Simulation summary

Task: estimate the r2SCAN+SOC result for Hf3N (P6322, no. 182).
Answer: atomic volume 17.3 A^3/atom

Task: estimate the HSE12 result for WTiRh6 (P-6m2, no. 187).
Answer: calculated E_gap 0.00 eV

Task: estimate the r2SCAN+SOC result for WMo3C4 (Pmm2, no. 25).
Answer: atomic volume 10.4 A^3/atom

Q: What does DD-r2SCANH give for LiI (P-3m1, no. 164) (-1% uniaxial strain parallel to [1-100])?
A: The calculated smallest direct gap is 6.703 eV.
As measured, unstrained LiI (Fm-3m) has an optical gap of 5.94 eV (lowest exciton peak).

Q: What does GGA-PBEsol give for La2AsSe (P4/mmm, no. 123) (remark: without LO-TO splitting)?
A: The ω_max(Γ) is 181 cm⁻¹.

Q: What does r²SCAN give for A-type Y2O3 (+0.75% uniaxial strain parallel to [1-100])?
A: The calculated smallest direct gap is 5.158 eV.
In the lab, unstrained Y2O3 (cubic, Ia-3) shows a band gap of 5.6 eV.

Q: What does r²SCAN give for K2MgZnSTe2 (Cm, no. 8) (remark: doubtful)?
A: The average electron effective mass is 0.26 m₀.

Q: What does SevenNet-0 (machine-learned potential) give for TaMoPt6 (P-6m2)?
A: The lowest Γ-point phonon frequency excluding acoustic modes (imaginary reported as negative) is 44.62 cm⁻¹.